Ti6MoRu5 (Immm, No. 71) | r²SCAN | atomic volume 14.6 Å3/atom
Ti6SnBi (Pm-3, No. 200) | r²SCAN | atomic volume 18.5 Å3/atom
Li2Cu2US4 (C2/m) | r²SCAN | atomic volume 18.7 Å3/atom
C16H6F10N2 (P-1, No. 2) | r²SCAN+rVV10 | atomic volume 10.4 Å3/atom; vs measured: volume 11.07 Å³/atom (153 K, diffraction)
Ag2PbGeF8 (P2/m, No. 10) | r²SCAN | atomic volume 14.7 Å3/atom
BiCuSnS4 (Imma, No. 74) | r²SCAN | atomic volume 22.6 Å3/atom
Ce2PuN4 (Pbam) | r²SCAN | atomic volume 15.2 Å3/atom
rock-salt NdSe (Fm-3m) | r²SCAN+rVV10 | atomic volume 26.3 Å3/atom; vs measured: volume 25.40 Å³/atom (diffraction)